Simulation summary

Crystal & Symmetry & Case & Functional & Remark & Result & experiment \\
\hline
Au$_2$CuIn & No. 47 & - & PET-OMat-S (machine-learned potential) & without LO-TO splitting & top optical phonon 147 cm-1 & - \\
SSeSn & No. 12 & +2% uniaxial strain parallel to [010] & DFT (LDA) & - & volume 23 Å³/atom & - \\
ordered ZnS$_{0.875}$Te$_{0.125}$ & No. 156 & +1.2% uniaxial strain parallel to [11$\bar{2}$0] & DFT (PBEsol) & - & mean transverse strain -0.349 % & - \\
In2TeSe & - & sheet, -1.5% biaxial strain in its plane & SevenNet-0 (machine-learned potential) & - & energy relative to the unstrained cell 3.019 meV/atom; mean in-plane stress, positive in tension -0.851 N/m & - \\
CoCu$_3$In$_4$ & No. 156 & - & DFT (PBEsol) & - & energy of formation 0.3 eV/atom & - \\
NaCl-type gallium mononitride & - & - & SevenNet-l3i5 (machine-learned potential) & - & longitudinal speed of sound in a polycrystal 6.946 km/s; transverse speed of sound in a polycrystal 3.760 km/s; elastic Debye temperature 584.5 K & GaN (P63mc): longitudinal speed of sound 7.8 km/s (from the single-crystal elastic constants), transverse speed of sound 4.444 km/s (single crystal, average of measured single-crystal elastic constants), Debye temperature 600 K (298 K) \\
hexagonal boron nitride & - & +1% biaxial (0001) strain at constant perpendicular cell length & DFT (LDA) & - & theoretical band gap 3.3 eV & unstrained BN (hexagonal, P63/mmc): band gap 6.5 eV (approximate value) \\
chromium ditelluride (CrTe$_2$) & - & 2D form, +1.6% uniaxial strain along the shortest lattice vector, other dimensions fixed & DFT (PBEsol) & - & net moment 0.8 μB/atom & - \\